Calculated properties

rev-vdW-DF2 gives MgTe [Pnma] a volume per atom of 34 A^3/atom. In experiments on MgTe (P63mc), the volume is 33.00 Å³/atom (diffraction).
r²SCAN gives Be₂Al₅Si₂As₉ [C2] a volume per atom of 21 A^3/atom.
r2SCAN+rVV10 gives AlHfTe₃ [P-3m1] (no spin) a volume per atom of 30 A^3/atom.
r²SCAN gives LiAu₂ [Cmcm] a volume per atom of 16 A^3/atom.
r²SCAN gives Bi3(TeO6)(BO3) [P63] a volume per atom of 14 A^3/atom. Experiment gives Bi3(TeO6)(BO3) (P63) a volume of 13.97 Å³/atom (293 K, diffraction).
r²SCAN gives BaSrCaH₄Cl₂ [P4/nmm] a volume per atom of 19 A^3/atom.
r2SCAN+rVV10 gives LiCuCdSiSe2S2 [Pc] a volume per atom of 21 A^3/atom.
r²SCAN gives FeHfTe [F-43m] a volume per atom of 18 A^3/atom.
r²SCAN predicts that CsTaAs2 [C2/c] has a volume per atom of 38 A^3/atom.
r2SCAN+rVV10 predicts that rhombohedral C60 polymer (C) [R-3m] has a volume per atom of 10 A^3/atom. In experiments on it, the volume is 9.95 Å³/atom (diffraction).
r2SCAN+rVV10 gives MgBe4Se5 [I-4] a volume per atom of 19 A^3/atom.
HSE06+D3 predicts that ordered Ge₀.₁Si₀.₉ [R-3m] has a volume per atom of 20 A^3/atom.
r²SCAN predicts that CaLu4ZrN6 [C2/m] has a volume per atom of 13 A^3/atom.
r2SCANh gives RbZr2N3 [I4/mmm] a volume per atom of 16 A^3/atom.
r²SCAN predicts that Na3Cd2SbO6 [C2/m] has a volume per atom of 13 A^3/atom.
r²SCAN predicts that YSn₂O₃Cl [P4/nmm] has a volume per atom of 18 A^3/atom.
r²SCAN predicts that Ba2Ca3Si2N6 [C2/m] has a volume per atom of 16 A^3/atom.
r²SCAN gives CaTa2O4 [Pbcm] a volume per atom of 13 A^3/atom.
r²SCAN gives RbLi5Nb6O12 [P-3] a volume per atom of 11 A^3/atom.
r2SCAN+rVV10 gives NaGaO₂ [Pnma] a volume per atom of 12 A^3/atom. In experiments on NaGaO2 (Pna21), the volume is 13.12 Å³/atom (diffraction).
r2SCAN+rVV10 predicts that CdF₂ [P4₂/mnm] has a volume per atom of 15 A^3/atom. In experiments on CdF2 (Fm-3m), the volume is 13.03 Å³/atom (diffraction).
r2SCAN+rVV10 predicts that Ba₃Sn₂O₇ [I4/mmm] has a volume per atom of 15 A^3/atom.
r²SCAN gives CuMg₃₀InV₁₆O₇₂ [P3] a volume per atom of 10 A^3/atom.
r²SCAN gives TiW2MnFe5Al3 [I-4m2] a volume per atom of 12 A^3/atom.
r²SCAN predicts that V₃GaC₂ [P6₃/mmc] has a volume per atom of 11 A^3/atom.
r2SCAN+U gives Ba2Ti3O8 [Pba2] (no spin) a volume per atom of 17 A^3/atom.
r²SCAN predicts that AuGa₂Te₅ [I4/m] has a volume per atom of 28 A^3/atom.
r²SCAN gives Pd₃B [Cmcm] a volume per atom of 13 A^3/atom. In the lab, Pd3B (Pnma) shows a volume of 12.49 Å³/atom (diffraction).
r²SCAN gives RuIr₂ [P-3m1] a volume per atom of 14 A^3/atom.
r²SCAN predicts that La₄Pb₃ [I-43d] has a volume per atom of 35 A^3/atom. When it is measured, the volume is 33.81 Å³/atom (diffraction).
PBE0 predicts that Li31MnO8SCl15 [P4mm] has a volume per atom of 13 A^3/atom.
r²SCAN gives Ga2Nb3O8 [P63mc] a volume per atom of 11 A^3/atom.